Simulation summary

| crystal | space group | system | functional | theoretical band gap [eV] | observed |
|---|---|---|---|---|---|
| c-BAs | - | uniaxially strained by -1.5% along [001] | DFT-LDA | 0.82 | unstrained BAs (cubic (zinc blende), F-43m): band gap = 1.82 eV (single crystal, 300 K, UV-visible absorption) |
| RbK2Bi | Fm-3m, No. 225 | - | HSE06 hybrid DFT | 0.68 | - |